Benchmark for Er2CuB4O10 (P21/c)

Volume: calculated: DFT (r2SCAN) 8.91 Å³/atom; r2SCAN+U 8.91 Å³/atom | expt.: 8.94 Å³/atom (diffraction)